AsGa3InP3 [Amm2], -1% [001] uniaxial strain
functional: DFT-HSE06
cell volume per atom: 22 Å3/atom

Hg2SnTe4Zn [Pmm2]
functional: DFT-PBEsol
cell volume per atom: 35 Å3/atom

OsSi2 [Fm-3m], keeping the FeSi2 lattice
functional: DFT-r2SCAN
mean NN distance: 2.314 Å
average Os-site bond length (8 nearest neighbors): 2.314 Å

Mg6SeTe5 [R3], +2% biaxial strain in the (10-10) plane
functional: DFT-HSE06
theoretical bandgap: 2.9 eV

GeSiV [P3212]
functional: PBEsol+DMFT
largest screened d-shell local moment in the paramagnetic phase: 0.265 Bohr magnetons
largest instantaneous d-electron local moment: 1.864 Bohr magnetons
m*/m_band: 1.253

Ca4AsSeSCl [I-4m2]
functional: MACE-MPA-0 (machine-learned potential)
B_0: 47 GPa

AuHfMnTi [P4mm]
functional: DFT-r2SCAN
E_form: -0.3 eV per atom

Ag2F6Sn [P-31m]
functional: SG4
remark: doubtful
⟨ε_∞⟩: 2.968
mean long-wavelength refractive index: 1.723

LiSc2BiO6 [R3], at 8 GPa
functional: DFT-r2SCAN
theoretical lowest direct band-gap energy E_dir: 2.752 eV

As2Se3 [C2/m], -1% [010] uniaxial strain
functional: r2SCAN+D3(BJ)
lattice parameter a: 13.67 Å
lattice constant b: 3.693 Å
unit-cell parameter c: 9.539 Å
density ρ: 5.351 g/cm^3
mean NN distance: 2.477 Å
min. As–1NN distance: 2.415 Å
experiment: As2Se3 (C2/m): a = 13.37, b = 3.73, c = 9.31 Å (powder, diffraction, on the paper's own axes); unstrained As2Se3 (amorphous): density 4.58 g/cm³ (298 K)

GaTe [R-3m], -0.75% [11-20] uniaxial strain
functional: r2SCAN+D3(BJ)
cell volume per atom: 30 Å3/atom
experiment: unstrained GaTe (C2/m): volume 29.94 Å³/atom (diffraction)

Al2IrRh [Fm-3m]
functional: DFT-HSE06
near-Fermi-level density of states (DOS, window half-width ≈ 0.2 eV): 0.208 states/eV per atom
average electron speed at the Fermi level: 5.899 10⁵ m/s

cubic antiperovskite GeOSr3 [Pm-3m]
functional: HISS+SOC
cell volume per atom: 25 Å3/atom
experiment: GeOSr3 (Pnma): volume 25.73 Å³/atom (diffraction)

SSe5Sn3 [R3], under +2.4% shear between [1-100] and [11-20]
functional: evGW0@r2SCAN
theoretical bandgap: 1.5 eV
experiment: unstrained SSe5Sn3 (alloy, P-3m1): optical gap 1.41 eV (300 K, piezoreflectance)

NaNbS2 [P-6m2]
functional: DFT-HSE06
theoretical bandgap: 1.0 eV

FeNbSb half-Heusler, (001)-plane biaxial strain: -3%
functional: PET-MAD-S 1.6 (machine-learned potential)
average lattice thermal conductivity at 300 K: 31.42 W m-1 K-1
in-plane (⊥ c) lattice thermal conductivity at 300 K: 32.29 W m-1 K-1
κ_L along the c axis at 300 K: 29.66 W m-1 K-1
average κ_L at 300 K (isotopically pure): 31.75 W m-1 K-1
experiment: unstrained FeNbSb (F-43m): thermal conductivity 17.3 W/(m K) (polycrystal, 99% dense, 295 K, less the electrons' part, laser flash), thermal conductivity 14 W/(m K) (polycrystal, 295 K, laser flash), thermal conductivity 17 W/(m K) (polycrystal, 295 K)

Ge2SSe [I41/amd]
functional: DFT-r2SCAN
cell volume per atom: 21 Å3/atom

CuNbRu2 [Fm-3m]
functional: DFT-HSE06
E_form: -0.1 eV per atom

B19 MoRh, +1.2% [010] uniaxial strain
functional: WC
theoretical bandgap: 0.0 eV
experiment: unstrained MoRh (phase not stated): band gap 0 eV (a metal, no gap)

zinc-blende GeSi [F-43m], at 3 GPa
functional: r2SCANh
theoretical bandgap: 1.2 eV
experiment: Si0.5Ge0.5 (alloy, amorphous): optical gap 1.45 eV (film, hydrogenated a-Si,Ge:H, about 50 at.% Ge, glow discharge, Tauc plot)

Ge7Sn [I-42m]
functional: WC
remark: doubtful: it includes the strain energy of another functional's geometry
E_form: 0.0 eV per atom

Ba2CaO3S3Zn3 [R3], (0001)-plane biaxial strain: -1.5%
functional: WC
theoretical lowest direct band-gap energy E_dir: 2.412 eV

FeV5 [P4/mmm]
functional: TM
near-Fermi-level density of states (DOS, window half-width ≈ 0.2 eV): 0.978 states/eV per atom

NiAu2Zn3 [P4/mmm]
functional: optPBE-vdW
remark: without LO-TO splitting
highest optical phonon frequency at Γ: 195 cm⁻¹

Ru7Al2 [P-3m1], on the lattice of Fe7Al2
functional: PET-OMat-S (machine-learned potential)
lowest Γ-point phonon frequency excluding acoustic modes (imaginary reported as negative): 117.3 cm⁻¹

Mn2Co4In5Ga [I4/mmm]
functional: DFT-r2SCAN
near-Fermi-level density of states (DOS, window half-width ≈ 0.4 eV): 0.721 states/eV per atom
electron spin polarization in an energy window around E_F: -49.32 %
highest spin magnetic moment among all atomic sites: 3.849 Bohr magnetons

B5N4Sb [I-4m2]
functional: SevenNet-l3i5 (machine-learned potential)
remark: without LO-TO splitting
highest optical phonon frequency at Γ: 1096 cm⁻¹

Bi2GaIn4P3 [Imm2]
functional: WC
remark: doubtful: it includes the strain energy of another functional's geometry
E_form: 0.0 eV per atom

Sc4Ga2N [I4/mmm]
functional: DFT-PBEsol
cell volume per atom: 18 Å3/atom

Al7P3As4 [R3m], on the lattice of Ga7P3As4
functional: HISS
theoretical lowest direct band-gap energy E_dir: 3.281 eV

AuRbTe [P63/mmc]
functional: PBEsol+D3(BJ)
cell volume per atom: 31 Å3/atom
experiment: volume 32.81 Å³/atom (diffraction)

NbPd2 [Immm], at 4 GPa
functional: DFT-PBEsol
cell volume per atom: 15 Å3/atom